{"compound": "orthorhombic TiVO₄", "space_group": "Cmmm", "system": "-2.4% isotropic strain within the (100) plane", "method": "GGA-PBEsol", "calculated energy band gap [eV]": 0.0}
{"compound": "spinel MgGa₂O₄", "system": "10 GPa", "method": "GGA-PBEsol", "atomic volume [Å3/atom]": 10}
{"compound": "orthorhombic HfGeO₄", "space_group": "Cmmm", "system": "-3% isotropic strain within the (001) plane", "method": "DFT-LDA", "longest O bond length in the first coordination shell [angstrom]": 2.025, "strain along the (001) plane normal [%]": 2.233}
{"compound": "tetragonal PbTiO₃", "space_group": "P4mm", "method": "GGA-PBE", "remark": "doubtful: it includes the strain energy of another functional's geometry", "formation energy from the elements [eV per atom]": -2.3, "measured": "formation enthalpy -2.485 eV/atom (distorted CaTiO3 type, 298 K)"}
{"compound": "ZnSiTe₃", "system": "two-dimensional crystal", "method": "GGA-PBEsol", "calculated energy band gap [eV]": 0.0}
{"compound": "monoclinic InGa₃Al₂N₆", "space_group": "Cm", "method": "DFT-LDA", "conduction-band effective mass [m_0]": 0.20}
{"compound": "6H-SiC", "system": "P63mc symmetry prior to optimization", "method": "GGA-PBE", "relative total energy (Cm phase taken as zero) [meV/atom]": -627.6}
{"compound": "CoSb₂Te₄", "system": "two-dimensional crystal", "method": "GGA-PBEsol", "work function Φ [eV]": 4.1}
{"compound": "cubic K₂SeBr₆", "space_group": "Fm3̄m", "system": "uniaxial [110] strain of +1%", "method": "GGA-PBE", "remark": "doubtful", "conduction-band effective mass [m_0]": 0.40}
{"compound": "tetragonal Na₂FeP₂O₇", "space_group": "P4̄2₁m", "method": "r²SCAN", "total magnetic moment per atom [μB/atom]": 0.0}
{"compound": "tetragonal MgSnO₂", "space_group": "P4mm", "method": "DFT-LDA", "remark": "without LO-TO splitting", "highest phonon wavenumber at q = 0 (without LO–TO splitting) [cm^-1]": 608}
{"compound": "defect chalcopyrite HgGa₂Se₄", "method": "r²SCAN", "atomic volume [Å3/atom]": 26}
{"compound": "Ag2PbO2", "space_group": "C2/c", "system": "-3% uniaxial strain along [100]", "method": "GGA-PBE", "longest Pb bond length in the first coordination shell [angstrom]": 2.488, "mean strain normal to the load axis [%]": 1.151}
{"compound": "orthorhombic InSb", "space_group": "Immm", "method": "r²SCAN", "atomic volume [Å3/atom]": 27, "measured": "InSb (F-43m): volume 33.85 Å³/atom (diffraction)"}
{"compound": "rhombohedral FeCo₂", "space_group": "R3m", "system": "-1.5% isotropic strain within the (101̄0) plane", "method": "GGA-PBEsol", "lattice constant c [angstrom]": 10.86, "crystal density [g/cm³]": 8.884, "average nearest-neighbor distance [angstrom]": 2.360, "minimum distance from Fe to its nearest neighbors [angstrom]": 2.233, "longest Fe bond length in the first coordination shell [angstrom]": 2.815, "strain along the (101̄0) plane normal [%]": 1.190}
{"compound": "Cu4NH", "space_group": "P-43m", "system": "-1.2% biaxial strain in the (001) plane", "method": "PET-OMat-S (machine-learned potential)", "atomic volume [Å3/atom]": 11}